Simulation summary

[HISS] PuOCl (P4/nmm): maximum spin magnetic moment on a single atom = 4.369 Bohr magnetons
[HSE06] Sn2Sb2Se5 (P-3m1), sulfur replacing selenium (next to 3 Sb), 5% S doping: theoretical widest DOS gap near the Fermi level EF = 0.439 eV, theoretical highest occupied to lowest unoccupied eigenvalue gap = 0.439 eV
[r²SCAN+rVV10] epsilon-molybdic anhydride: a-axis length = 3.906 Å, lattice parameter b = 3.677 Å, c = 7.076 Å, β angle of the conventional unit cell = 103.6 degrees [expt.: a = 3.954, b = 3.687, c = 7.095 Å (on the paper's own axes)]
[r²SCAN-L] BaAg2SiS2Te2 (C2): me* = 0.52 mₑ
[PBEsol] SrBi2HfSO5 (P1): theoretical bandgap = 2.27 eV
[r²SCAN+SOC] BaMg9Al3 (C2/m), silver replacing magnesium (10-fold site), 1 in every 36 substituted (remark: doubtful: it includes the strain energy of another functional's geometry): substitution energy E_sub = -0.51 eV
[r²SCAN+SOC] (110)-oriented Nb2CrRu surface (P4/mmm), film thickness 4.4 Å: work function φ = 4.37 eV
[r²SCAN+SOC] famatinite (Cu3SbS4), tellurium replacing sulfur, 1 in every 16 substituted: N(E) within ~0.4 eV of EF = 0.273 states/eV per atom
[PBEsol] Y5Ni2As (Fmmm), neutral As vacancy, 32-atom cell: N(E) within ~0.4 eV of EF = 0.956 states/eV per atom
[HSE06] (001)-oriented MgZn3O4 surface (C2/m), film thickness 11.1 Å: surface energy γ = 0.69 J m-2
[HSE06] (001)-oriented BaCuAs surface (P2_13), film thickness 6.6 Å: electron affinity χ = 1.83 eV
[PBEsol] Sc4Ir2Si, slab cut parallel to the (0001) plane, thickness ≈ 15 Å, indices referred to the ordered cell: work function φ = 2.67 eV